First-principles data

Formula	Space group	Method	Remark	Net magnetic moment [μB per atom]	experiment
B14As3P11	C2	r²SCAN+rVV10	-	0.00	-
WTeSe	P63mc	r²SCAN+rVV10	-	0.00	-
AuInGa2As2Te2	P-4m2	r2SCAN meta-GGA	-	0.00	-
Tl2HfO3	F-43m	r2SCAN meta-GGA	-	0.00	-
Hf4GaGe	I422	r2SCAN meta-GGA	-	0.00	-
Zn30OTe24S5	C2	HSEsol	-	0.00	-
AgPdO3	Cmmm	r²SCANh	the magnetic order is undecided	0.11	-
Be27S26	F-43m	r2SCAN meta-GGA	-	0.00	-
TlGeF3	R3m	r²SCAN+rVV10	-	0.00	-
Rb2LiGdH6	Fm-3m	r²SCAN+rVV10	-	0.00	-
Li3VO4	I-42m	r²SCAN+U	-	0.00	-
PtSc2Te2	P-3m1	r2SCAN meta-GGA	-	0.00	-
Ta3Nb2Te	P21/c	r2SCAN meta-GGA	-	0.00	-
AgCuO2	R-3m	r2SCAN meta-GGA	-	0.00	-
ordered Ge0.25Si0.75	R-3m	r2SCAN meta-GGA	-	0.00	-
NaPbBi7Si6O24	P3	r2SCAN meta-GGA	-	0.00	-
CaHfZr2C2N2	R3m	r2SCAN meta-GGA	-	0.00	-
Cu2CdSiSe2S2	C2	r2SCAN meta-GGA	-	0.00	-
ZrSi2-type LuGe2	-	r2SCAN meta-GGA	-	0.00	-
Cd2Al2Te5	C2	r²SCAN+rVV10	-	0.00	-
Y2Sc2SnSiO	C2/m	r2SCAN meta-GGA	-	0.22	-
Ni2Pd4Cu3In3	P-1	r2SCAN meta-GGA	-	0.00	-
CdZn3Sn4N8	C2	r²SCAN+rVV10	-	0.00	-
La32Sn23	I-4	r2SCAN meta-GGA	-	0.00	-
Rb2BaOTe	P212121	HSE06+D3	-	0.00	-
ordered Cs0.5Rb0.5S2	I-42d	r²SCAN+rVV10	-	0.00	-
Lu3V8SiO24	P1	HSE06 hybrid DFT	-	0.00	-
Cs9AsTe3	P2/m	r²SCAN+rVV10	-	0.00	-
Na3LiNiSn4O12	P2/m	r2SCAN meta-GGA	-	0.00	-
Co8Ge7B	Pm	r2SCAN meta-GGA	-	0.00	-
hexagonal CuFeO2	-	r2SCAN meta-GGA	-	0.00	CuFeO2 (delafossite, rhombohedral, R-3m): saturation moment per atom = 1.25 μB (powder, in a saturating field, 8 K, pulsed-field magnetization)
Sc4Ge2AsSe	R-3m	r2SCAN meta-GGA	-	0.00	-